Ba2MgIrO6 (space group #225) by a learned potential, at 300 K with vibrations, on a structure that the potential relaxed and DFT didn't => finite-temperature volume V at 300 K (MLIP, vibrations included) 13.15 A^3/atom
YP (space group #225) by a learned potential, at 300 K with vibrations, on a structure that the potential relaxed and DFT didn't => finite-temperature volume V at 300 K (MLIP, vibrations included) 22.64 A^3/atom; vs experiment: volume 22.57 Å³/atom (diffraction)
Ca4MnTiO8 (space group #2) by a learned potential, at 300 K with vibrations, on a structure that the potential relaxed and DFT didn't => finite-temperature volume V at 300 K (MLIP, vibrations included) 12.00 A^3/atom
rock-salt ZrC (space group Fm-3m) by a learned potential, at 300 K with vibrations, on a structure that the potential relaxed and DFT didn't => finite-temperature volume V at 300 K (MLIP, vibrations included) 12.94 A^3/atom; vs experiment: volume 12.98 Å³/atom (298 K, diffraction)
NaAlSi3O8 (space group P-1) by a learned potential, at 300 K with vibrations, on a structure that the potential relaxed and DFT didn't => finite-temperature volume V at 300 K (MLIP, vibrations included) 12.77 A^3/atom; vs experiment: volume 12.77 Å³/atom (diffraction)
Cu2AlS3 (space group Cc) by a learned potential, at 300 K with vibrations, on a structure that the potential relaxed and DFT didn't => finite-temperature volume V at 300 K (MLIP, vibrations included) 18.24 A^3/atom
Sc3SbSe2 (space group #15) by a learned potential, at 300 K with vibrations, on a structure that the potential relaxed and DFT didn't => finite-temperature volume V at 300 K (MLIP, vibrations included) 21.80 A^3/atom
HfZr4C4 (space group #87) by a learned potential, at 300 K with vibrations, on a structure that the potential relaxed and DFT didn't => finite-temperature volume V at 300 K (MLIP, vibrations included) 14.32 A^3/atom
FeCo4Ga (space group P3m1) by a learned potential, at 300 K with vibrations, on a structure that the potential relaxed and DFT didn't => finite-temperature volume V at 300 K (MLIP, vibrations included) 11.55 A^3/atom
Co3Be2B (space group Cmmm) by a learned potential, at 300 K with vibrations, on a structure that the potential relaxed and DFT didn't => finite-temperature volume V at 300 K (MLIP, vibrations included) 8.30 A^3/atom
Sc6MoO12 (space group R-3) by a learned potential, at 300 K with vibrations, on a structure that the potential relaxed and DFT didn't => finite-temperature volume V at 300 K (MLIP, vibrations included) 11.31 A^3/atom